First-principles data

formula & space group & system & theory & remark & result & observed \\
\hline
In2SnTeO8 & Cmmm & at 6 GPa & DFT-HSE06 & - & cell length a 6.580 Å; b-axis length 6.848 Å; cell parameter along the c axis 6.362 Å; volumetric mass density 6.997 g/cm³; average nearest-neighbor distance ⟨d_NN⟩ 1.950 Å; minimum first-shell distance around Sn 1.953 Å & - \\
trigonal Tl2CsI3 & P-3m1 & - & DFT-HSE06 & - & theoretical E_g (direct) 3.459 eV & - \\
YSeF & P4/nmm & - & DFT-HSE06 & - & ΔH_f -2.64 eV/atom & - \\
MgRh5 & P-62m & +1% biaxial strain in the (0001) plane & DFT-r2SCAN & - & softest optical mode frequency at q = 0 (negative if unstable) 129.2 cm-1 & - \\
rhombohedral AgMgCl3 & R-3 & +4.5% biaxial strain in the (0001) plane, other dimensions held & DFT-PBEsol & - & softest optical mode frequency at q = 0 (negative if unstable) 31.12 cm-1; ⟨ε_∞⟩ 3.394; n_avg (long-wavelength limit, mean over directions) 1.842 & - \\
In2GaAlP4 & Cm & - & DFT-PBEsol & doubtful & ⟨ε_∞⟩ 10.27; n_avg (long-wavelength limit, mean over directions) 3.204 & - \\
trigonal Li3FrS2 & P-3m1 & - & r²SCAN+SOC & - & theoretical energy gap 2.93 eV & - \\
orthorhombic HfZr3CN3 & Amm2 & - & PET-MAD-S 1.6 (machine-learned potential) & - & ΔH_f -1.79 eV/atom & - \\
Ni2InSn & P-6m2 & - & DFT-HSE06 & - & density of states within about 0.4 eV of the Fermi energy 0.386 states/eV per atom; highest phonon frequency at q = 0 for the cell used in the calculation 241.3 cm-1 & - \\
Rb3LaCl6 & R-3 & - & optPBE-vdW & - & softest optical mode frequency at q = 0 (negative if unstable) 41.13 cm-1 & - \\
Bi3Sb3WO12 & R3 & - & MACE-MPA-0 (machine-learned potential) & - & shear sound speed (polycrystalline) 1.562 km/s; elastic Debye temperature θ_D 203.6 K & - \\
monoclinic Al4SrO7 & C2/c & -1% uniaxial strain along [010] & DFT-PBEsol & - & volume 13.0 Å3/atom & unstrained Al4SrO7 (C2/c): volume = 13.03 Å³/atom (diffraction) \\